Calculated properties

ordered AlP0.5As0.5 (#160); PET-OMat-S (machine-learned potential); formation energy -0.55 eV per atom
CsCrF4 (#189); HSE03; highest spin moment of any atom 2.365 μB
Co2CuAl (#15); MACE-MPA-0 (machine-learned potential); lowest optical-branch frequency at the BZ center (negative for an imaginary mode) 98.11 cm^-1
bcc Fe (Im-3m); PBEsol; mean density of states in a window of roughly ±0.2 eV centred on E_F 0.959 states/eV per atom; ⟨v_F⟩ 4.001 10⁵ m/s; spin polarization around the Fermi energy 47.65 %; highest spin moment of any atom 2.179 μB; vs experiment: ordered moment = 2.2 μB (for Fe, neutron scattering)
SnHgSe2 (#8), nanosheet, layer number N = 1; HSE06@PBE; electron affinity 4.00 eV
InGa2Al3N6 (P3m1), Fe substituting for Ga (site 1 of 2), 1 in 6; PBEsol (remark: doubtful); energy of substitution 2.05 eV
LiRuGa2, slab cut parallel to the (110) plane, thickness ≈ 11 Å, Ge substituted for the outermost Ga; RPBE; work function Φ 3.96 eV
Li8Ge2SO7 (#6); SevenNet-0+D3(BJ) (machine-learned potential); formation energy -1.94 eV per atom
AuSn2 (#139); PBEsol; mean density of states in a window of roughly ±0.2 eV centred on E_F 0.345 states/eV per atom
ordered SnS1.75Se0.25 (#6), Bi on the Sn site (site 4 of 4), 1-in-8 replacement; revPBE+D3(BJ) (remark: doubtful: it includes the strain energy of another functional's geometry); energy of substitution 1.27 eV
CsLuAsBr (#187); PBEsol; unit-cell edge length a 4.245 angstrom; unit-cell edge length c 16.59 angstrom
Ni2B (I4/mcm), (101) surface, 8.1 Å film; LDA; mean density of states in a window of roughly ±0.2 eV centred on E_F 0.638 states/eV per atom